First-principles data

compound; symmetry; case; method; result; experiment
matlockite-type SrFCl; -; -; GGA-PBEsol; "wavenumber of the lowest-lying optical phonon at the Brillouin zone centre (negative if imaginary) 104.8 cm-1; average high-frequency dielectric constant 2.992; polarization-averaged long-wavelength refractive index 1.730; ne − no -0.019"; electronic permittivity 2.71 (in the basal plane), refractive index 1.651 (tetragonal, at 589 nm, in the basal plane)
B2Te3; R-3c; -; vdW-DF; wavenumber of the lowest-lying optical phonon at the Brillouin zone centre (negative if imaginary) 26.90 cm-1; -
Ru2NiSi6; Immm; -; MACE-MPA-0 (machine-learned potential); wavenumber of the lowest-lying optical phonon at the Brillouin zone centre (negative if imaginary) 84.85 cm-1; -
YAl2Si2; P-3m1; at 2 GPa; GGA-PBEsol; wavenumber of the lowest-lying optical phonon at the Brillouin zone centre (negative if imaginary) 155.8 cm-1; -
SnCdSTe; R3m; -; GGA-PBE; wavenumber of the lowest-lying optical phonon at the Brillouin zone centre (negative if imaginary) 51.65 cm-1; -
Ba2Au3Bi3O8; R32; -; MACE-MPA-0 (machine-learned potential); wavenumber of the lowest-lying optical phonon at the Brillouin zone centre (negative if imaginary) -210.3 cm-1; -
Nb3V2N5; Amm2; -; PET-OMat-S (machine-learned potential); wavenumber of the lowest-lying optical phonon at the Brillouin zone centre (negative if imaginary) 200.3 cm-1; -
MgHg2S2Se; P3m1; -; SevenNet-0 (machine-learned potential); wavenumber of the lowest-lying optical phonon at the Brillouin zone centre (negative if imaginary) 20.18 cm-1; -
ordered Mg0.5Zn0.5O; P4/mmm; -3% biaxial strain parallel to (001); GGA-PBEsol; "wavenumber of the lowest-lying optical phonon at the Brillouin zone centre (negative if imaginary) 171.5 cm-1; average high-frequency dielectric constant 4.174; polarization-averaged long-wavelength refractive index 2.043; ne − no 0.032"; -
GaAlNP; Pmm2; -; SevenNet-0 (machine-learned potential); wavenumber of the lowest-lying optical phonon at the Brillouin zone centre (negative if imaginary) 135.3 cm-1; -
KSrCO3F; P-6m2; +0.75% uniaxial deformation along [0001]; r²SCAN; "wavenumber of the lowest-lying optical phonon at the Brillouin zone centre (negative if imaginary) 70.64 cm-1; average high-frequency dielectric constant 2.244; polarization-averaged long-wavelength refractive index 1.498; ne − no -0.108"; unstrained KSrCO3F (P-6m2): size of the birefringence 0.1049 (at 1064 nm, refractive indices measured at five wavelengths)
Ru (ruthenium); -; +2.25% biaxial strain parallel to (10-10); GGA-PBE; wavenumber of the lowest-lying optical phonon at the Brillouin zone centre (negative if imaginary) 180.5 cm-1; -
B32 lithium aluminide; -; -; GGA-PBE; wavenumber of the lowest-lying optical phonon at the Brillouin zone centre (negative if imaginary) 266.7 cm-1; -
HfZr2SnO8; Pmm2; -; MACE-MPA-0 (machine-learned potential); wavenumber of the lowest-lying optical phonon at the Brillouin zone centre (negative if imaginary) -87.41 cm-1; -
ordered In0.5Ga0.5Se; R3m; +4.5% uniaxial deformation along [1-100]; PET-OMAD-S+D3(BJ) (machine-learned potential); wavenumber of the lowest-lying optical phonon at the Brillouin zone centre (negative if imaginary) 42.33 cm-1; -
Sr2ZrTiO6; P4/mmm; pressure: 10 GPa; PET-OMat-S (machine-learned potential); wavenumber of the lowest-lying optical phonon at the Brillouin zone centre (negative if imaginary) -211.3 cm-1; -